Simulation summary

Calculations on zinc-blende InP (F-43m) with SevenNet-0 (machine-learned potential) yield a volume of 26.4 Å³/atom. When it is measured, the volume is 25.03 Å³/atom (diffraction).
With PBEsol, we obtain for BaGeO3 (Amm2, #38) a volume of 13.9 Å³/atom.
Calculations on C2SiW (P3m1, #156) with PBE yield a volume of 11.9 Å³/atom.
With GFN1-xTB (tight binding), we obtain for ordered Si0.5Ge0.5 (P3m1, #156) a volume of 23.1 Å³/atom.
Calculations on Ni4Pt (R-3m, #166) (-2% biaxial strain in the (0001) plane) with EAM (force field) yield a volume of 11.3 Å³/atom.
With PBEsol, we obtain for CN3Nb3Zr (Pm, #6) (-1.2% biaxial strain in the (001) plane) a volume of 10.7 Å³/atom.
Calculations on O6ReW (P4/mmm, #123) (at 3 GPa) with PET-MAD-S 1.6 (machine-learned potential) yield a volume of 13.2 Å³/atom.
With MACE-MPA-0 (machine-learned potential), we obtain for RuS6Sr2Ti (I4/m, #87) a volume of 20.8 Å³/atom.
Calculations on In3NaP4Sr (P-43m, #215) with PBE+D4 yield a volume of 27.7 Å³/atom.
With GFN1-xTB (tight binding), we obtain for ordered GaP0.5As0.5 (P3m1, #156) (P3m1 order with 17% unlike pairs) a volume of 23.2 Å³/atom.
Calculations on Bi2FeO6Ru (R3, #146) with PET-OMat-S (machine-learned potential) yield a volume of 13.2 Å³/atom.
With MACE-MPA-0+D3(BJ) (machine-learned potential), we obtain for GeIn8O16Si (P-1, #2) (at 4 GPa) a volume of 12.6 Å³/atom.